Simulation summary

Task: estimate the the RPA on the volume (on r2SCAN's orbitals) result for rhodium (Rh) [Fm-3m].
Answer: RPA equilibrium volume 13.81 Å3/atom
In experiments on it, the volume is 13.75 Å³/atom (diffraction).